Ga3Al2Sb2As3 (R3m) | PBE | ρ_calc: 4.601 g/cm³ | mean nearest-neighbor separation: 2.538 Å | lattice parameter a: 4.211 Å | length of lattice vector c: 51.57 Å | mean distance between the antimony site and the 4 closest atoms: 2.645 Å
La4Zr3O12 (R-3), +1.6% biaxial strain in the (10-10) plane | PBE0@PBE | computed Eg (direct): 6.693 eV
delafossite LuAgO2, under uniaxial strain of +1.5% in the [11-20] direction | PBEsol | εs: 11.1
Mg2Pd (P6222) | LDA | computed bandgap energy: 0.00 eV
Mn3HgTe4 (P-43m), at 2 GPa | PW91 | magnetic moment: 1.82 Bohr magnetons per atom
BaPb3 (R-3m), -0.75% biaxial strain parallel to (0001) | r2SCAN | cell volume per atom: 34.0 Å³/atom
AuAlC2O6 (R-3) | BLYP (remark: doubtful) | effective mass of electrons: 0.93 m0
ZrTiNb2N4 (C2/m), under uniaxial strain of +2% in the [100] direction | PBE | N(E) within ~0.2 eV of EF: 0.370 states/eV per atom | E(ε) − E(0): 4.322 meV atom⁻¹ | uniaxial tensile stress (negative in compression): 6.388 GPa
NbTi3O8 (P2/m), +1% biaxial strain in the (010) plane | PBEsol | cell volume per atom: 10.8 Å³/atom
wurtzite GaSb (P63mc), at 1 GPa | PET-MAD-S 1.6 (machine-learned potential) | cell volume per atom: 28.4 Å³/atom
L10-ordered PtFe | MEAM (force field) (remark: not the ground state) | cell volume per atom: 13.3 Å³/atom; vs experiment: volume = 13.70 Å³/atom (diffraction)
Cd2Bi2Se5 (P-3m1) | rev-vdW-DF2 | lowest Γ-point phonon frequency excluding acoustic modes (imaginary reported as negative): 28.67 cm-1